DFT results

Na₅Pu₃O₁₂ (space group P6̄2m, hexagonal) by r2SCAN -> size of the spin moment per plutonium atom with spin-orbit interaction included 1.49 μ_B, net spin moment with SOC 4.62 μB per formula unit
KNaTaCl₆ (space group P3̄1c, trigonal) by r²SCAN+rVV10 -> size of the spin moment per tantalum atom with spin-orbit interaction included 0.54 μ_B, net spin moment with SOC 0.98 μB per formula unit
Sc₂MgIn₂ (space group P4/mbm, tetragonal) by r2SCAN -> ρλ along the worst axis 23.3 ×10⁻¹⁶ Ω m²
C₂₈H₁₀F₁₀ (space group P1̄, triclinic) by r²SCAN+rVV10 shifted to the HSE06 gap -> theoretical onset–gap separation (E_onset − E_gap) 0.03 eV, photon energy hν at the 10 per micron onset of direct absorption 3.61 eV, direct contribution to the absorption coefficient at 589 nm 0.00 per μm, ideal solar conversion efficiency of a 0.5 micron thick PV cell without phonon-assisted absorption 2.5 %
Mg₃Zn₈Al (space group R3m, rhombohedral) by r2SCAN -> G 24.3 GPa, Young's modulus E 65.7 GPa, transverse contraction ratio 0.36, crystal density 5.44 g/cm^3, K 75.8 GPa, elastic anisotropy index Aᵁ 0.58
α-BiB3O6 (space group C2) by r²SCAN shifted to the HSE06 gap + SOC -> refractive index at 589 nm for light polarized along b 1.80, refractive index at 589 nm at 52° to the c axis 1.82, refractive index at 589 nm for light polarized at 36° to a 1.94 [experiment: refractive index 1.8111 (at 589 nm, middle principal value)]
BaSr3Ni (space group Pmn21) by r²SCAN+rVV10 -> unscreened plasma frequency 1.67 eV, square root of the mean-square Fermi velocity 2.72 ×10⁵ m/s, electrical resistivity times electron MFP 53.1 ×10⁻¹⁶ Ω m², smallest principal plasma frequency 1.36 eV, ω_p,max 2.04 eV, ρ × λ (best axis) 37.2 ×10⁻¹⁶ Ω m²
CaCr₄(PO₄)₄ (space group P1, triclinic) by r²SCAN+U -> magnetic moment per atom 0.00 Bohr magnetons per atom
Ba₂Rh₂SnSi (space group P4mm, tetragonal) by r²SCAN+rVV10 -> enthalpy of formation -0.73 eV/atom
HoSCl (space group Pmmn, orthorhombic) by r²SCAN+rVV10 -> electron occupation of the 5d subshell per holmium atom 1.7, electron occupation of the 3p subshell per sulfur atom 4.7, occupied S 3p band centre relative to the VBM -1.49 eV, electron occupation of the 3p subshell per chlorine atom 5.4, occupied Cl 3p band centre relative to the VBM -2.56 eV
TaFe₂Pd (space group P4/mmm, tetragonal) by r2SCAN -> size of the spin moment per tantalum atom with spin-orbit interaction included 0.69 μ_B, size of the spin moment per iron atom with spin-orbit interaction included 2.16 μ_B, net spin moment with SOC 2.92 μB per formula unit
Fr2ThO3 (space group C2/m) by r2SCAN -> enthalpy of formation -2.60 eV/atom
MnNi₄Pt (space group F4̄3m, cubic) by r2SCAN -> enthalpy of formation -0.14 eV/atom
(H3O)2MgZr2(SO4)6·2H2O (space group P1) by r²SCAN+rVV10 -> in-plane electron effective mass 39 m₀, density of states effective mass for electrons 18 m₀, conduction-band effective DOS at room temperature 1.9e+21 cm⁻³, energy separation between the two lowest conduction bands 0.23 eV, valence band DOS mass 25 m₀, effective density of states for holes at room temperature 3.1e+21 cm⁻³
CaPtSn₄ (space group P2₁/m, monoclinic) by r2SCAN -> distance between the nearest platinum and tin atoms 2.72 Å, NN Sn–Sn separation 3.07 Å, distance between the nearest calcium and tin atoms 3.25 Å
CaY₄Pd₁₅ (space group P4/mmm, tetragonal) by r2SCAN -> orbital-resolved DOS at E_F for Ca 3d (eV⁻¹ per Ca atom) 0.27, orbital-resolved DOS at E_F for Y 4d (eV⁻¹ per Y atom) 0.37, orbital-resolved DOS at E_F for Pd 4d (eV⁻¹ per Pd atom) 0.32
Ti4NbRh3 (space group P4/mmm) by r2SCAN -> enthalpy of formation -0.62 eV/atom
Tl₂MnHf₂S₆ (space group C2/m, monoclinic) by r²SCAN shifted to the HSE06 gap -> refractive index at 589 nm for light polarized at 29° to a 2.93, 589 nm refractive index along an indicatrix axis inclined at 5° to b 3.00, refractive index at 589 nm at 45° to the c axis 3.02
Ni₂SnSe₃ (space group P3̄m1, trigonal) by r2SCAN -> G 33.0 GPa, Young's modulus E 84.0 GPa, transverse contraction ratio 0.27, crystal density 6.79 g/cm^3, K 60.5 GPa, elastic anisotropy index Aᵁ 0.64
HfIrZn₂ (space group Pmmn, orthorhombic) by r2SCAN -> mean atomic volume 15.5 Å3/atom
Y₂Pd₂Ge (space group C2/c, monoclinic) by r2SCAN -> hyperbolic bandwidth 0.00 eV, mean interband ε″ (800–2500 nm) 36
La₂MgFeO₆ (space group C2/m, monoclinic) by r²SCAN+U shifted to the HSE06 gap -> theoretical onset–gap separation (E_onset − E_gap) 0.02 eV, photon energy hν at the 10 per micron onset of direct absorption 3.01 eV, direct contribution to the absorption coefficient at 589 nm 0.00 per μm, ideal solar conversion efficiency of a 0.5 micron thick PV cell without phonon-assisted absorption 11.6 %
Co3NiPt12 (space group P4/mmm) by r2SCAN -> mean atomic volume 14.4 Å3/atom
Hf₅RhSb₂ (space group I4/mcm, tetragonal) by r2SCAN -> net spin moment with SOC 0.17 μB per formula unit
YRhNpO6 (space group P-31c) by r²SCAN+U -> magnetic moment per atom 0.00 Bohr magnetons per atom
Sr3SiH2 (space group Cmcm) by r²SCAN+rVV10 -> density of states effective mass for electrons 0.36 m₀, conduction-band effective DOS at room temperature 5.5e+18 cm⁻³, energy separation between the two lowest conduction bands 0.66 eV, hole effective mass 1.2 m₀, valence band DOS mass 1.8 m₀, effective density of states for holes at room temperature 5.9e+19 cm⁻³
Li₄Ni₃Fe(PO₄)₄ (space group Pm, monoclinic) by r²SCAN+U -> electron occupation of the 3d subshell per nickel atom 8.2, occupied Ni 3d band centre relative to the VBM -3.96 eV, electron occupation of the 3d subshell per iron atom 6.2, occupied Fe 3d band centre relative to the VBM -3.20 eV, electron occupation of the 3p subshell per phosphorus atom 1.0, occupied P 3p band centre relative to the VBM -7.07 eV
beta′-LiZr₂(PO₄)₃ by r2SCAN -> distance between the nearest phosphorus and oxygen atoms 1.52 Å, distance between the nearest lithium and oxygen atoms 1.96 Å, distance between the nearest zirconium and oxygen atoms 2.01 Å
CsCuScTe3 (space group P21/m) by HSE06 -> theoretical E_gap 0.00 eV
SrAu2Sn3 (space group C2/m) by r2SCAN -> electron occupation of the 5d subshell per gold atom 9.6, mean energy of the filled gold 5d states measured from the Fermi level -5.02 eV, electron occupation of the 5s subshell per tin atom 1.7, mean energy of the filled tin 5s states measured from the Fermi level -7.16 eV, electron occupation of the 5p subshell per tin atom 2.8, mean energy of the filled tin 5p states measured from the Fermi level -3.04 eV
FeClO₂ (space group P2/c, monoclinic) by HSE06 -> theoretical minimum direct band gap 2.17 eV
spurrite Ca₅Si₂O₈(CO₃) by r2SCAN -> mean atomic volume 12.8 Å3/atom [experiment: volume 12.85 Å³/atom (diffraction)]